K3Cl2I (space group P-6m2), at 6 GPa | WC | hole conductivity effective mass (directional harmonic mean): 0.719 mₑ
MnP-type nickel monosilicide, [010] axis strained uniaxially by +0.5% | AM05 | volume: 12 Å³/atom; vs measured: unstrained NiSi (Pnma): volume = 12.10 Å³/atom (diffraction)
Cu3GeTe (space group Pmmm) | optB88-vdW | near-Fermi-level density of states (DOS, window half-width ≈ 0.2 eV): 0.561 states/eV per atom
PtHfS4 (space group P2/m), +0.75% equibiaxial strain in (100) | rev-vdW-DF2 (remark: doubtful) | hole conductivity effective mass (directional harmonic mean): 0.705 mₑ